T2-MgAl2C2 (P-3m1): calculated and measured properties

Lattice constant c: calculated: DFT-r2SCAN 5.773 Å; DFT-PBE 5.82 Å; DFT-PBEsol 5.772 Å | measured: 5.807 Å (single crystal, single-crystal X-ray diffraction); 5.817 Å (298 K, diffraction)
Volume: calculated: DFT (LDA) 11.11 Å³/atom; HSE06+D3 10.93 Å³/atom; DFT-PBE 11.6 Å³/atom; sX-LDA 10.9 Å³/atom; DFT-PBEsol 11.39 Å³/atom; DFT-r2SCAN 11.39 Å³/atom; DFT-HSE06 11.34 Å³/atom; revPBE 11.82 Å³/atom; PBE+D3(BJ) 11.26 Å³/atom; PET-OMat-S+D3(BJ) (machine-learned potential) 11.17 Å³/atom; PBE+D3 11.34 Å³/atom; revPBE+D3(BJ) 11.11 Å³/atom; PET-MAD-S 1.6+D3(BJ) (machine-learned potential) 11.27 Å³/atom; r2SCANh 11.33 Å³/atom | measured: 11.49 Å³/atom (298 K, diffraction)
Lattice constant a: calculated: DFT-PBE 3.39 Å; DFT-r2SCAN 3.37 Å; DFT-PBEsol 3.375 Å | measured: 3.377 Å; 3.368 Å